formula	space group	case	experimental value	functional	remark	result
Mg2Ge	P4/nmm	Pb substituting for Mg (12-fold site), 1 in 16	-	PET-MAD-S 1.6 (machine-learned potential)	-	substitution energy 1.5 eV
Ba2Au3SnSb4	C222	Ca substituting for Ba, 1 in 6	-	HSE06	-	average DOS within approximately ±0.4 eV of the Fermi level 0.245 states/eV per atom
Mg3PtPd2	P4/mmm	-	-	r2SCAN	-	unit cell dimension a 3.018 Å; length of lattice vector c 10.26 Å
Nb3V	Fm-3m	(110) surface, 9.1 Å film	-	optB88-vdW	-	average DOS within approximately ±0.2 eV of the Fermi level 1.437 states/eV per atom
CaPd2Sn	P63/mmc	(10-10) surface, 3.9 Å film	-	HSE12	doubtful	average DOS within approximately ±0.2 eV of the Fermi level 0.383 states/eV per atom
CsLiCd3O4	Cm	(0 1 0) slab, 7.5 Å thick film	-	HSE06	doubtful: it includes the strain energy of another functional's geometry	surface energy 0.7 J m⁻²
AgS2	Pa-3	neutral Ag vacancy, 24-atom cell, S-rich	-	HSE06	doubtful: it includes the strain energy of another functional's geometry	formation energy 1.1 eV
LaYRu2Zn	Imm2	point defect V_Y^{0}, 30 atoms per supercell, pure elements as reference	-	r2SCAN+SOC	doubtful: it includes the strain energy of another functional's geometry	formation energy 2.8 eV
ordered Ga0.25Al0.75P0.25As0.75	Pmm2	point defect Hg_Ga, 1/4 substitution	-	PBEsol	-	calculated largest energy gap near the Fermi level 1.160 eV; calculated energy gap between occupied and unoccupied states 0.000 eV
Ba6Mg6In4GaGe	P-62m	-	-	PET-MAD-S 1.6 (machine-learned potential)	-	mean atomic volume 33 Å³ per atom
3R beta-CuCNS	-	point defect Ti_Cu, 1/16 substitution	undoped CuCNS (beta, hexagonal (rhombohedral), R3m): band gap = 3.6 eV (powder, UV-visible absorption)	DD-RSH-CAM	doubtful	calculated largest energy gap near the Fermi level 2.123 eV
RhTeCl	C2/m	sheet, 3 layers	-	rVV10	-	electron affinity (EA) 4.6 eV